Calculated properties

- Zr2Si3Te [Cmcm]: r²SCAN+rVV10 ρ_calc 5.59 g/cm^3, energy relative to the most stable decomposition products -3 meV atom⁻¹, cohesion energy 5.62 eV atom⁻¹, total density of states (TDOS) at E_F 0.22 per eV per atom
- CsBe2(BO3)F2 [R32]: r²SCAN atomic volume 13.6 Å³ per atom; vs observed: volume = 13.58 Å³/atom (293 K, diffraction)
- Tc2Al3 [P-3m1]: r²SCAN ρ_calc 5.59 g/cm^3, total density of states (TDOS) at E_F 0.80 per eV per atom; vs observed: density = 6.022 g/cm³ (X-ray)
- CsInO₂ [I-42d, No. 122]: the Bethe-Salpeter equation (on r²SCAN's bands) S_1 exciton binding energy (BSE) 0.416 eV, energy offset ΔE of the lowest optically bright exciton from the lowest singlet state 0.000 meV, first bright exciton's total oscillator strength 0.87 per nm³, singlet–triplet energy gap ΔE_ST 105.6 meV
- B3 BeTe: r²SCAN fixed-lattice temperature coefficient of the bandgap dE_g/dT around 300 K using r2SCAN phonons -0.299 meV/K
- SrCaCdSb2 [Cmc21]: HSE06 atomic volume 31.6 Å³ per atom
- CaNiGeH [P4/nmm], wavelength: 633, thickness: 10: r²SCAN, from the optical spectrum intraband plasma frequency 4.32 eV
- TiOF₂ [P4mm, No. 99]: HSE06 calculated E_gap 4.87 eV; vs observed: TiOF2 (cubic, Pm-3m): band gap = 2.97 eV (powder, UV-Vis diffuse reflectance)
- Ba₁₃Sn₈Si₆As₂₂ [I-42m, No. 121]: r²SCAN high-frequency dielectric constant ε_∞ 10.86
- NH₄InBr₂ [F-43m, No. 216]: r²SCAN+rVV10 formation energy from the elements -0.61 eV atom⁻¹
- CaY₃Pd₄ [Im-3m, No. 229]: PBEsol formation energy from the elements -0.81 eV atom⁻¹
- RbIn₄Br₅ [P4, No. 75]: r²SCAN+rVV10 magnetization M 0.00 Bohr magnetons per atom
- Li2HfF6 [P-31m]: r²SCAN, of the electrons alone optical index n 1.493, optical anisotropy Δn 0.007
- Dy3GaO6 [Cmc21]: r²SCAN formation energy from the elements -3.49 eV atom⁻¹
- BaC₂ [R-3m, No. 166]: r²SCAN+rVV10 magnetization M 0.00 Bohr magnetons per atom
- VO2(OH) [Cc]: r²SCAN+D4 formation energy from the elements -2.03 eV atom⁻¹
- K2LaNb2O7 [I4/mmm]: r²SCAN formation energy from the elements -2.94 eV atom⁻¹
- Ti₂NbB₄ [Pmm2, No. 25]: PBEsol magnetization M 0.00 Bohr magnetons per atom
- BaIn₂PbBi [I-4m2, No. 119]: r²SCAN atomic volume 33.8 Å³ per atom
- PbFCl-type CaHCl [P4/nmm]: HSE06 calculated E_g^dir 4.94 eV
- CaZrNi₂Bi₂ [I-42d, No. 122]: r²SCAN+rVV10 magnetization M 0.00 Bohr magnetons per atom
- Y₃MgN [Pm-3m, No. 221]: r²SCAN r2SCAN resistivity of a square wire of width 8 nm at 300 K 199.4 μΩ·cm
- TbNiPdP₂ [I-4m2, No. 119]: r²SCAN (remark: 4f moments left out) magnetization M 0.00 Bohr magnetons per atom
- AgTaO3 [R-3c]: HSE06 calculated E_gap 3.51 eV